Calculations on W$_2$Co$_3$Ag$_3$ (Amm2) (pressure: 5 GPa) with DFT (r2SCAN) yield an atomic volume of 14.0 Å³ per atom.

Calculations on La$_2$Ag$_3$Ni (Pmm2) with SevenNet-0 (machine-learned potential) yield an atomic volume of 24.0 Å³ per atom.

In the lab, unstrained Pt3In (Pm-3m) shows a volume of 15.86 Å³/atom (diffraction). With PET-OMAD-S (machine-learned potential), we obtain for L12 Pt$_3$In (Pm$\bar{3}$m) (-0.8% [110] uniaxial strain) an atomic volume of 15.9 Å³ per atom.

Calculations on Y$_4$IrTe$_3$ (Cmmm) (P2/m ordered phase) with DFT (r2SCAN) yield an atomic volume of 28.7 Å³ per atom.

With DFT-PBEsol, we obtain for Fe$_5$Sn (C2/m) (non-spin-polarized) an atomic volume of 11.5 Å³ per atom.

With PET-OMAD-S (machine-learned potential), we obtain for PdCo3GeSi3 (R3) (at 20 GPa) an atomic volume of 10.8 Å³ per atom.

With PET-OMat-S (machine-learned potential), we obtain for La2PAs (R-3m) an atomic volume of 28.7 Å³ per atom.

With DFT (r2SCAN), we obtain for Ru$_2$CuAl$_6$ (Immm) an atomic volume of 16.4 Å³ per atom.